Simulation summary

| formula | symmetry | case | method | result | measured |
|---|---|---|---|---|---|
| Ti2NbC2 | C2/c | (11-1) surface | r2SCAN | γ_surf 2.5 J/m^2 | - |
| Sn5Ge | Ccce, no. 68 | - | r2SCAN with spin-orbit coupling | Rashba-like share of the spin pattern at the bottom of the conduction band (r2SCAN meta-GGA) 0.00 %; valley splitting Δ_v of the valence band edge at the r²SCAN level 0.000 meV | - |
| GeSb2 | P-3m1, no. 164 | (01-12)-oriented surface | r2SCAN+rVV10 | WF 4.5 eV | - |
| Ta3NbMo2C2N4 | P3m1, no. 156 | - | r2SCAN, with independent particles | thin-film extinction coefficient (k) at λ = 365 nm 2.24; thin-film refractive index (n) at λ = 365 nm 4.04 | - |
| FeMo3S4 | P-1, no. 2 | - | r2SCAN | volume per atom 17 Å³ per atom | volume = 16.79 Å³/atom (diffraction) |
| Gd2CrTaO7 | Imma, no. 74 | - | r2SCAN+U | calculated band gap 1.8 eV | - |
| SrCuBSe3 | P63/m, no. 176 | - | HSE06 | net spin moment 0.0 Bohr magnetons per atom | - |
| Pa2TlC | R-3m, no. 166 | - | r2SCAN | bulk elastic modulus 86 GPa | - |
| PF3 | Pna21 | - | BSE on r2SCAN | P K-edge linear dichroism 1.00 Mb; redshift of the first phosphorus K-edge peak from the conduction band onset by the Bethe-Salpeter equation 6.7 eV | - |
| Li2CuBi | F-43m, no. 216 | (110)-oriented surface | r2SCAN | WF 3.3 eV | - |
| MgCd2P2 | P3m1, no. 156 | - | r2SCAN+rVV10 | calculated band gap 0.6 eV | - |
| BiMgCdAlTe2 | P3m1, no. 156 | - | G0W0 with spin-orbit coupling | calculated band gap 0.7 eV | - |
| YAl2C2 | P-3m1 | - | r2SCAN | heat of formation -0.4 eV atom⁻¹ | - |
| LaCu2BS4 | P3121, no. 152 | - | r2SCAN | volume per atom 18 Å³ per atom | - |
| Li6BP(PO4)2 | Imm2 | - | r2SCAN with independent particles and HSE06's gap, where absorption reaches 1 per μm | optical absorption edge taken at α = 1 μm⁻¹ 1.25 eV | - |
| AgInTeSe | I212121 | - | r2SCAN | mass per unit volume 5.75 g cm⁻³; energy relative to the most stable decomposition products 12 meV/atom; crystal binding energy relative to isolated atoms 2.96 eV atom⁻¹ | - |
| Hf3AlB8 | P6/mmm, no. 191 | - | r2SCAN | mass per unit volume 9.39 g cm⁻³; energy relative to the most stable decomposition products 50 meV/atom; crystal binding energy relative to isolated atoms 6.80 eV atom⁻¹; total DOS at the Fermi energy 0.13 per eV per atom | - |
| Sr3GeS2 | C2/m, no. 12 | (312)-oriented surface | r2SCAN+rVV10 | WF 2.4 eV | - |
| TiTaCoNi | F-43m, no. 216 | - | r2SCAN, Reuss's bound at 300 K | bulk modulus (Reuss bound) at 300 K calculated with r²SCAN 185.0 GPa | - |
| CsBaBiUO7 | Imma, no. 74 | temperature: 900, bands: hse06, carriers: electrons, doping: 19 | strained cells' levels (r2SCAN, without spin-orbit coupling) | deformation potential Ξ of the conduction band 3.7 eV | - |
| DyCuIn | P-62m | - | r2SCAN | electrical resistivity due to phonon scattering at 300 K along the least resistive direction 14.77 μΩ-cm | - |
| H-phase Ti2AlN | - | - | phonons alone in PBEsol, at 300 K | electron mean free path at 300 K 8.7 nm | - |
| NiCuGaAl | F-43m, no. 216 | spin-orbit: if heavy | r2SCAN | minimum over directions of the phonon-limited resistivity ρ at 300 K (r2SCAN, with SOC correction if any) 6.82 μΩ-cm; resistivity anisotropy ρ_max/ρ_min (r2SCAN, with any spin-orbit correction) 1.00; ρ_ph(77 K) from Ziman's resistivity formula 1.17 μΩ-cm; phonon-limited TCR at 300 K (r2SCAN, including any SOC correction) 0.359 % per K; Drude momentum relaxation time of electrons at 300 K in r2SCAN, with any spin-orbit coupling correction included 12.8 fs; unscreened plasma frequency (r2SCAN, spin-orbit corrected where applicable) 7.48 eV | - |
| defect chalcopyrite cadmium gallium telluride | - | - | Boltzmann equation in r2SCAN+rVV10 | relative coherence contribution to the lattice thermal conductivity at 300 K (BTE, r2SCAN) 1.00 %; κ_ph anisotropy ratio (max/min, 300 K, r2SCAN-BTE) 1.16; lowest principal lattice thermal conductivity at 300 K from the phonon Boltzmann equation with r2SCAN force constants 3.32 W m⁻¹ K⁻¹; ⟨Γ/ω⟩ (phonon BTE, r2SCAN, 300 K) 1.00 %; direction-averaged lattice thermal conductivity κ_L at 300 K from dispersion-corrected r2SCAN 3.49 W m⁻¹ K⁻¹ | - |
| HgHfV2O8 | P-1 | - | r2SCAN+U | volume per atom 11 Å³ per atom | - |
| Ba3Al7Si16 | P-43n | - | r2SCAN | bulk elastic modulus 71 GPa | - |
| CaAl2SiS6 | P1, no. 1 | - | r2SCAN | net spin moment 0.0 Bohr magnetons per atom | - |
| cadmium diarsenide | I4122, no. 98 | - | r2SCAN+rVV10 | calculated E_g^dir 1.14 eV | - |
| Na5NiO4 | Pbca, no. 61 | - | r2SCAN+U | heat of formation -1.4 eV atom⁻¹ | - |
| cubic ZrPt3 | - | (111)-oriented surface | r2SCAN+rVV10 | WF 5.1 eV | - |
| Bi3NbO7 | C2221, no. 20 | - | r2SCANh | calculated band gap 3.0 eV | - |
| Zr3GaO | Cmcm | (001) surface | r2SCAN | γ_surf 2.0 J/m^2 | - |